DFT results

Calculations on monoclinic InSe (space group C2/m) with DFT (LDA) yield a G_H of 22.01 GPa, an isotropic Young's modulus in the Voigt–Reuss–Hill (VRH) scheme of 56.98 GPa and a Hill-averaged Poisson ratio of 0.294.

With BLYP+D3(BJ), we obtain for dimagnesium silicide (space group Fm-3m, cubic) a G_H of 54.14 GPa, an isotropic Young's modulus in the Voigt–Reuss–Hill (VRH) scheme of 127.0 GPa, an elastic modulus C11 of 136.1 GPa, an elastic modulus C12 of 29.16 GPa and an elastic modulus C44 of 54.58 GPa. In the lab, Mg2Si (Fm-3m) shows a shear modulus of 47.6 GPa (Voigt average from measured stiffnesses), a Young's modulus of 117 GPa, a C11 of 121 GPa, a C12 of 22 GPa (single crystal, 298 K, adiabatic) and a C44 of 46.4 GPa (sound velocities).

Calculations on B4Co2FeNi (space group Pm, monoclinic) with MACE-MPA-0 (machine-learned potential) yield a G_H of 121.9 GPa, an isotropic Young's modulus in the Voigt–Reuss–Hill (VRH) scheme of 316.8 GPa, a Hill-averaged Poisson ratio of 0.300, a polycrystalline P-wave velocity of 7.633 km s⁻¹, a transverse elastic wave velocity in the polycrystal of 4.082 km s⁻¹ and an elastic-constant Debye temperature T_D of 683.8 K.

With SevenNet-0 (machine-learned potential), we obtain for Al8C3Si3 (space group C2/m, monoclinic) (remark: doubtful: it relaxed to a cell whose proportions differ from the given one's by over 8%) a G_H of 31.80 GPa, an isotropic Young's modulus in the Voigt–Reuss–Hill (VRH) scheme of 84.61 GPa, a Hill-averaged Poisson ratio of 0.330, a polycrystalline P-wave velocity of 6.979 km s⁻¹, a transverse elastic wave velocity in the polycrystal of 3.513 km s⁻¹ and an elastic-constant Debye temperature T_D of 470.6 K.